Crystal & Symmetry & Case & Functional & Remark & Result & lab value \\
\hline
fergusonite gadolinium tantalate & C2/c, no. 15 & - & r²SCAN & - & highest spin magnetic moment among all atomic sites 6.752 μ_B & - \\
CuCNS & P63mc & -1.5% uniaxial strain along [11-20] & HSE06 & - & mean atomic volume 17.8 Å³/atom & unstrained CuCNS (Pbca): volume 16.53 Å³/atom (diffraction) \\
Ga$_{3}$PAsSb & P3m1, no. 156 & ordered P3m1 structure with 8% unlike-atom pairs & PET-MAD-S 1.6 (machine-learned potential) & - & mean atomic volume 23.9 Å³/atom & - \\
Sc$_{3}$Zn$_{4}$ & I4/mmm, no. 139 & - & MACE-MPA-0 (machine-learned potential) & - & bulk elastic modulus 66 GPa & - \\
Zn3STe2 & C222 & -0.75% biaxial strain in the (001) plane & r²SCAN & - & mean atomic volume 22.9 Å³/atom & - \\
Ta3TiW2C3 & P3m1 & - & MACE-MPA-0 (machine-learned potential) & without LO-TO splitting & top zone-centre optical mode 574 cm-1 & - \\
C$_{40}$H$_{24}$S$_{2}$ & P-1, no. 2 & at a pressure of 3 GPa & rVV10 & - & theoretical band gap E$_{g}$ 0.54 eV & C40H24S2 (P-1): optical gap 1.81 eV (film, UV-vis absorption onset) \\
KBe2BO3Br2 & R32 & - & SevenNet-l3i5 (machine-learned potential) & - & mean atomic volume 18.4 Å³/atom & - \\
LaCoPtSi2 & P4/nmm & on the lattice of LaIrPtSi2 & r²SCAN & - & elastic stiffness coefficient c$_{13}$ 85.44 GPa; elastic stiffness coefficient c$_{33}$ 140.1 GPa; elastic stiffness coefficient c$_{44}$ 68.17 GPa; highest spin magnetic moment among all atomic sites 0.817 μ_B; ν$_{VRH}$ 0.287; isotropic aggregate V$_{P}$ 4.702 km s⁻¹ & - \\
Co3Ni3GeSi5 & Pmm2 & -1% biaxial strain in the (001) plane & PBEsol & - & lattice parameter a 2.835 Å; b 3.314 Å; c-axis length 14.29 Å; D$_{calc}$ 7.000 g/cm³; average nearest-neighbor distance 2.332 Å; shortest center-to-vertex distance in the Ge coordination polyhedron 2.335 Å & - \\
CuIn$_{2}$S$_{4}$ & I-4, no. 82 & - & r²SCAN & - & DOS within ~0.2 eV of E$_{F}$ 0.769 states/eV per atom & - \\
Pt$_{2}$CoPdNi$_{4}$Si$_{4}$ & Amm2, no. 38 & - & HSE06 & - & DOS within ~0.4 eV of E$_{F}$ 0.212 states/eV per atom & - \\
tetragonal calcium titanate & - & [100]–[001] shear strain: +2.25% & HSE06 & - & theoretical band gap E$_{g}$ 3.79 eV & unstrained CaTiO3 (Pnma): band gap 3.4 eV \\
UCoAl$_{4}$ & P-62m, no. 189 & [0001] axis strained uniaxially by +3% & MACE-MPA-0 (machine-learned potential) & - & mean atomic volume 16.7 Å³/atom & unstrained UCoAl4 (P-62m): volume 16.61 Å³/atom (293 K, diffraction) \\
TiPtGe & P4/nmm, no. 129 & - & PBEsol & - & lowest q = 0 optical phonon frequency ν$_{opt}$ (minus sign if imaginary) 87.36 cm-1 & - \\
Cu$_{2}$CdSnS$_{4}$ (copper cadmium tin sulfide) & Aem2, no. 39 & - & PBEsol & - & DOS within ~0.4 eV of E$_{F}$ 0.274 states/eV per atom & - \\